formula; symmetry; functional; computed least direct gap [eV]; experiment
Ag2GeS3; Cmc21; r2SCAN; 1.14; smallest direct gap 2.13 eV (powder, UV-vis diffuse reflectance)